Compound; Symmetry; System; Theory; Remark; Volume per atom [Å³/atom]; observed
Cu2InGaTe4; I-4; -; MACE-MPA-0 (machine-learned potential); -; 29.8; -
tetragonal SnZrHf; P4/nmm; -; BEEF-vdW; -; 23.0; -
3R-MoSe2; R3m; -; rev-vdW-DF2; -; 20.5; -
tetragonal Sn2Co; I4/mcm; uniaxial strain ε = -1.5% along [110]; LDA; -; 17.2; unstrained Sn2Co (I4/mcm): volume 18.42 Å³/atom (diffraction)
SnGeTe; P4/nmm; -; HSE; -; 26.6; -
tetragonal In2Sc2YN5; I4/mmm; -; r²SCAN; -; 12.6; -
monoclinic KH2N; P21/m; -; AM05; -; 13.6; volume 13.86 Å³/atom (diffraction)
rhombohedral InAgSe2; R-3m; uniaxial strain ε = -1.5% along [1-100]; GGA-PBEsol; -; 21.6; unstrained InAgSe2 (I-42d): volume 27.00 Å³/atom (diffraction)
tetragonal PbTi2O2; I4/mmm; -; HSE; doubtful: the cell isn't fully relaxed; 15.7; -
orthorhombic Sn3HfO8; Pmmm; -; PET-OMat-S (machine-learned potential); -; 12.7; -
tetragonal NiRu2W; P4/mmm; uniaxial strain ε = -1% along [001]; r²SCAN+rVV10; -; 13.2; -
trigonal CdGe3C2; P3m1; at 5 GPa; LDA; -; 15.1; -